With r²SCAN, we obtain for Ra3SrCa2W2O12 (space group R3, #146) a theoretical band gap including spin-orbit coupling of 3.33 eV.
Calculations on rock-salt LuBi with HSE06 yield a theoretical band gap including spin-orbit coupling of 0.00 eV. When it is measured, the band gap is 0 eV (metallic, no gap).
Calculations on HfMnB4 (space group Pbam, #55) with r²SCAN yield a theoretical band gap including spin-orbit coupling of 0.00 eV.
Calculations on CrNiPt2 (space group I4/mmm, #139) with r²SCAN yield a theoretical band gap including spin-orbit coupling of 0.00 eV.
Calculations on ZrIr (space group Pm-3m, #221) with r²SCAN yield a theoretical band gap including spin-orbit coupling of 0.00 eV.
Calculations on PuAlB4 (space group Pbam) with r²SCAN yield a theoretical band gap including spin-orbit coupling of 0.00 eV.
Calculations on FePt4 (space group R-3m, #166) with r²SCAN yield a theoretical band gap including spin-orbit coupling of 0.00 eV.
With r²SCAN, we obtain for Ca2Au4InAl3 (space group P-4m2) a theoretical band gap including spin-orbit coupling of 0.00 eV.
Calculations on Rh4AuZnGa2 (space group P4/mmm, #123) with r²SCAN yield a theoretical band gap including spin-orbit coupling of 0.00 eV.
With r²SCAN, we obtain for Hf2TiCo2Si3 (space group Cmcm, #63) a theoretical band gap including spin-orbit coupling of 0.00 eV.
With r²SCAN, we obtain for YPt2Cu (space group P4/mmm) a theoretical band gap including spin-orbit coupling of 0.00 eV.
With r²SCAN, we obtain for Y3Pt (space group Cmcm, #63) a theoretical band gap including spin-orbit coupling of 0.00 eV.
With HSE06, we obtain for 1T'-WTe2 (space group P21/m) a theoretical band gap including spin-orbit coupling of 0.00 eV. Measurements on WTe2 (1T', 6-layer polytype) find a band gap of 0.06 eV (quantum spin Hall monolayer on bilayer graphene/6H-SiC, scanning tunneling spectroscopy).
With r²SCAN, we obtain for La2ZnSn (space group Fm-3m, #225) a theoretical band gap including spin-orbit coupling of 0.00 eV.
With r²SCAN, we obtain for Ta3Nb4Ni6 (space group R-3m, #166) a theoretical band gap including spin-orbit coupling of 0.00 eV.
Calculations on BaLaPt (space group P-3m1) with r2SCAN+rVV10 yield a theoretical band gap including spin-orbit coupling of 0.00 eV.